Calculated properties

Crystal	Space group	System	Method	Remark	Theoretical energy band gap [eV]	experiment
ordered GaP0.25As0.75	Pm, No. 6	-	HSE06@PBE	-	1.50	GaP0.25As0.75 (alloy, F-43m): band gap 1.72 eV (film, photoluminescence)
Hf2 Ni1 Si4 Zr1	Pm, No. 6	+2% uniaxial strain along [010]	optB88-vdW	-	0.00	-
Al2 As1 B1 N4	Pm, No. 6	-	DFT (PBE)	-	1.28	-
SrMg2PAs	P4mm	-	RPBE	-	1.70	-
Cu1 Se1 Sn1 Te1	R3m, No. 160	-	DFT (PBE)	-	0.00	-
Hf2 N3 Ru1	P-3m1, No. 164	-	DFT (LDA)	-	0.00	-
Br3 Cl3 Cs2 Pb2	R-3m, No. 166	+2% biaxial strain in the (0001) plane, other dimensions held	rev-vdW-DF2	-	1.96	unstrained CsPbBr1.5Cl1.5 (alloy, Pnma): band gap 2.72 eV
Hf1 Se2 Te2 Zr1	P-3m1, No. 164	-	DFT (LDA)	-	0.00	-
Ga1 In1 N3 Y1	C2/m, No. 12	-	HSE06@PBE	-	1.55	-
ordered Ga0.25Al0.75N	P3m1, No. 156	-	GW (G0W0@PBE)	-	4.63	Ga0.25Al0.75N (alloy, P63mc): band gap 5.2 eV (film, doped, 295 K, photoluminescence)
K3ClI2	P-3m1	+1.2% biaxial strain in the (11-20) plane	PBE0	-	5.42	-
ordered HfS0.5Se1.5	P3m1, No. 156	+2% biaxial strain in the (0001) plane	GW (G0W0@LDA)	-	1.10	unstrained HfS0.5Se1.5 (alloy, P-3m1): band gap 1.35 eV (300 K, optical absorption edge)
C1 Sn1	P-6m2, No. 187	-	DFT (LDA)	-	0.00	-
Cu3VSe2S2	Cmm2	-2.4% biaxial strain in the (010) plane	DFT (r2SCAN)	-	0.96	-
ordered Ge1.5Si1.5N4	Imm2, No. 44	-2% biaxial strain in the (001) plane	GLLB-SC	-	3.79	-
ordered CuIn0.5Al1.5	Fmm2, No. 42	-	DFT (LDA)	-	0.00	-
W2MoReS8	P-6m2	at 1.5 GPa	DFT (LDA)	-	0.00	-
Cs2TiCl6	Fm-3m	-	PBE0	-	4.39	Cs2TiCl6 (Fm-3m): optical gap 2.54 eV (film, optical absorption onset)
Mo1 S2 Se2 W1	P-6m2, No. 187	+2.4% biaxial strain in the (0001) plane	PBE0	-	1.25	Mo1 S2 Se2 W1 (alloy, P63/mmc): optical gap 1.74 eV (nanostructure, UV-Vis absorbance)
corundum-type Ga2O3	-	+0.75% uniaxial strain along [1-100]	HSE06@PBE	-	4.35	unstrained Ga2O3 (α, corundum, R-3c): band gap 5.1 eV
Ge1 Si5	P3m1, No. 156	+1% uniaxial strain along [0001]	HSE06@PBE	-	1.09	-
Tl2Ga2SeTe3	Fmm2	-0.75% uniaxial strain along [100]	HSE06@PBE	doubtful: the k-points may have missed a band edge, or a crossing of bands	0.60	-
orthorhombic PtGe	-	-	LDA (VWN)+SOC	-	0.00	band gap 0 eV (a metal, no gap)
C4 Ge2 Hf1 Si5	Pmm2, No. 25	-	DFT (PBE)	-	0.00	-
SnGe3	P3m1	+1.5% shear strain between [1-100] and [11-20]	HSEsol	doubtful: the step to a band edge, which was taken from another method's bands, may not hold here	0.00	-
hexagonal-diamond Ge	P63/mmc	at 1.5 GPa	optB88-vdW	-	0.00	-
3R-MoTe2	-	-	rev-vdW-DF2	-	0.74	MoTe2 (2H, P63/mmc): band gap 0.88 eV (300 K, infrared measurement at ambient conditions)
O6 Si2 Sn1	C2, No. 5	+1% uniaxial strain along [100]	DFT (LDA)	-	3.04	-
gamma-Ge3N4	Fd-3m, No. 227	-	DFT (PBEsol)	-	2.10	-
Al1 Au1 O12 Sb4	P2/m, No. 10	+0.8% biaxial strain in the (010) plane	DFT (PBE)	-	0.00	-
Au	Im-3m	-	PBE+D3	-	0.00	Au (Fm-3m): band gap 0 eV (a metal, no gap)
As1 Mg3 P1	Pmm2, No. 25	+1.5% biaxial strain in the (010) plane	DFT (PBE)	-	1.23	-